SnPtLi2 in F-43m | r2SCAN | cell volume per atom 15.7 A^3/atom
Ba2Ge2Se5 in Pnma | r²SCAN+rVV10 | cell volume per atom 29.4 A^3/atom
MgLi6O4 in P4_2/nmc | r2SCAN | cell volume per atom 8.9 A^3/atom
Zn2Cu2NiCa in Amm2 | r2SCAN | cell volume per atom 15.2 A^3/atom
TlAg3S2 in C2/m | r2SCAN | cell volume per atom 22.3 A^3/atom; vs experiment: TlAg3S2 (Pbcn): volume 21.01 Å³/atom (diffraction)
Pd6As in P4/mmm | r2SCAN | cell volume per atom 15.6 A^3/atom
PdPbTe in P2_13 | r2SCAN | cell volume per atom 25.1 A^3/atom
Li2H2O in P4/nmm | rev-vdW-DF2 | cell volume per atom 10.7 A^3/atom
KTaO4H2 in P31m | r2SCAN | cell volume per atom 11.7 A^3/atom
copper antimony disulphide (CuSbS2) in Cmc2_1 | r2SCAN | cell volume per atom 22.2 A^3/atom; vs experiment: CuSbS2 (Pnma): volume 20.69 Å³/atom (diffraction)
disodium tellurite (Na2TeO3) in Cm | r2SCAN | cell volume per atom 14.8 A^3/atom; vs experiment: Na2TeO3 (P21/c): volume 14.67 Å³/atom (diffraction)
tripotassium vanadate (K3VO4) in P2_13 | r²SCAN+rVV10 | cell volume per atom 17.2 A^3/atom; vs experiment: K3VO4 (I-42m): volume 17.82 Å³/atom (diffraction)
LiOH·H2O in Pma2 | rev-vdW-DF2 | cell volume per atom 7.2 A^3/atom; vs experiment: LiH3O2 (C2/m): volume 7.59 Å³/atom (diffraction)
K2TlTe6 in I4/mmm | r²SCAN+rVV10 | cell volume per atom 37.0 A^3/atom
TlLa3H in Pm-3m | r2SCAN | cell volume per atom 27.1 A^3/atom
Au3CsSe2 in P-3m1 | r²SCAN+rVV10 | cell volume per atom 29.3 A^3/atom; vs experiment: volume 29.64 Å³/atom (diffraction)